Computed values

WO3 (space group Pnma) was studied in HSE06, where its calculated minimum direct band gap equals 3.00 eV, its calculated band gap including spin-orbit coupling equals 2.87 eV and its density equals 7.00 g/cc. As measured, WO3 (P21/c) has a smallest direct gap of 3.5 eV (direct optical gap, photoelectrochemical), a band gap of 2.7 eV (n-type) and a density of 7.27 g/cm³ (X-ray density).
TlInS2-III was studied in HSE06, where its calculated minimum direct band gap equals 2.01 eV and its calculated band gap including spin-orbit coupling equals 0.75 eV. Experimentally, TlInS2 (monoclinic layered, C2/c) has a smallest direct gap of 2.28 eV (300 K, optical measurements) and a band gap of 2.23 eV (300 K, optical measurements).
Mg3Co2O7 (space group P2/c) was studied in HSE06, where its calculated minimum direct band gap equals 1.56 eV.
HfZr2N4 (space group Pnma) was studied in r2SCAN, where its calculated minimum direct band gap equals 0.13 eV and its calculated band gap including spin-orbit coupling equals 0.13 eV.